We ran HSE06 on As4PdS2Se6Tl2 (P-1) and found that its theoretical direct band gap is 1.60 eV and its theoretical SOC-corrected band gap is 1.41 eV.
When InPS4 (I-4) is calculated with r2SCAN+rVV10, the theoretical direct band gap is 2.90 eV. Measurements on it find a band gap of 3.44 eV.
We ran HSE06 on 3R-AgAlO2 and found that its theoretical direct band gap is 4.16 eV, its theoretical SOC-corrected band gap is 2.83 eV, its crystallographic density D_x is 6.28 g/cc and its E_compound − E_competing phases is -32 meV/atom. As measured, it has a band gap of 3.2 eV (3-layer polytype, powder, diffuse reflectance).
We ran HSE06 on AsCu2NaSe4 (I-42m) and found that its theoretical direct band gap is 1.25 eV.
When SSeW (P-6m2) is calculated with HSE06+D3, the theoretical direct band gap is 1.50 eV, the theoretical SOC-corrected band gap is 1.14 eV, the crystallographic density D_x is 9.17 g/cc and the E_compound − E_competing phases is 12 meV/atom. As measured, SSeW (P3m1) has an optical gap of 1.84 eV (film, 1 layer, photoluminescence band centre). As measured, SSeW (alloy, P63/mmc) has an optical gap of 1.77 eV (1 layer, micro-photoluminescence peak).
When Cl2O5Sb4 (P2_1/c) is calculated with HSE06, the theoretical direct band gap is 3.94 eV.
When AlHg2KTe4 (P3_121) is calculated with HSE06, the theoretical direct band gap is 1.83 eV.
When Hf4Pt5S20Sn (C2/m) is calculated with r2SCAN+rVV10, the theoretical direct band gap is 1.36 eV.
We ran HSE06 on O7TeZn4 (F-43m) and found that its theoretical direct band gap is 1.56 eV and its theoretical SOC-corrected band gap is 1.52 eV.
We ran HSE06 on GaAlN2 (Pna21) and found that its theoretical direct band gap is 4.44 eV.
We ran HSE06 on As3CdGa3S2Zn (Cmc2_1) and found that its theoretical direct band gap is 1.37 eV.
When Rb2Te2 (P63/mmc) is calculated with HSE06, the theoretical direct band gap is 1.59 eV and the theoretical SOC-corrected band gap is 1.31 eV.
When F4O2Rb2W (Cm) is calculated with HSE06, the theoretical direct band gap is 5.88 eV and the theoretical SOC-corrected band gap is 5.79 eV.
We ran HSE06 on AgMnO4 (I4_1/a) and found that its theoretical direct band gap is 1.85 eV and its theoretical SOC-corrected band gap is 1.38 eV.
We ran HSE06 on PbS2Sn (R3m) and found that its theoretical direct band gap is 0.48 eV.
We ran HSE06 on O16PdPo7 (C2) and found that its theoretical direct band gap is 2.35 eV.